First-principles data

* Al4As3Sb (space group R3m), -2% uniaxial strain parallel to [0001]: HSE calculated Eg 1.34 eV
* chlorine azide (N3Cl) (space group Cmc2_1), under an applied pressure of 4 GPa: r2SCAN+D3(BJ) calculated Eg 2.16 eV
* CuNi5Zn2 (space group I4/mmm): HSEsol calculated Eg 0.00 eV
* PdO2F5 (space group P1): optB88-vdW calculated Eg 0.00 eV
* PuZn2 (space group Fd-3m): LDA calculated Eg 0.00 eV
* Sc2VAsO8 (space group I-4): HSE calculated Eg 4.12 eV
* Ge4SSeTe2 (space group Fmm2): r²SCAN (remark: doubtful: the gap is so narrow that the bands may be crossed or inverted) calculated Eg 0.10 eV
* B-tantala (space group C2/c), -4.5% strain along [100], no Poisson relaxation: evGW@r2SCAN calculated Eg 5.57 eV; vs experimental value: unstrained Ta2O5 (phase not stated): band gap 4.1 eV (approximate value)
* CsZnP (space group P-6m2), -2.4% uniaxial strain along [1-100], other dimensions held: mTASK calculated Eg 1.76 eV
* Pb5Si3Ge2 (space group Cm): GGA-PBEsol calculated Eg 0.00 eV
* HfTe3Se (space group Ama2): GGA-PBEsol calculated Eg 0.00 eV
* Ta7Ir (space group Pm-3): LDA calculated Eg 0.00 eV
* BaSr2Mg3O6 (space group C2): optB86b-vdW calculated Eg 3.15 eV
* HgMg4S5 (space group I-4), +4.5% strain along [110], no Poisson relaxation: HSE calculated Eg 3.18 eV
* VSn2PtSe8 (space group P3m1), +1.6% strain along [0001], no Poisson relaxation: HSEsol calculated Eg 0.00 eV
* HfZrO2Se2 (space group Pmm2), under an applied pressure of 8 GPa: HSE06@PBE calculated Eg 1.76 eV
* Fe2Co7Pt3 (space group Cm), -2% equibiaxial strain in (001): HSE12s calculated Eg 0.00 eV
* Fe3Co3Ni (space group I4mm), -1.2% biaxial strain in the (110) plane: GGA-PBEsol calculated Eg 0.00 eV
* Au6InGe (space group Fmmm): r²SCAN calculated Eg 0.00 eV
* In4AsSb3 (space group Pc): HSE12 calculated Eg 0.28 eV
* niobium arsenide (NbAs) (space group I4_1md), +2.25% [100]/[001] shear strain: HSE calculated Eg 0.00 eV; vs experimental value: unstrained NbAs (I41md): band gap 0 eV (metallic, no gap)
* La2BiTe (space group Cmme), -0.75% equibiaxial strain in (001): r2SCAN+SOC calculated Eg 0.00 eV
* Hg2SO4 (space group P2/c): HSEsol calculated Eg 3.01 eV
* InSeS (space group C2/m): DD-RSH-CAM calculated Eg 1.50 eV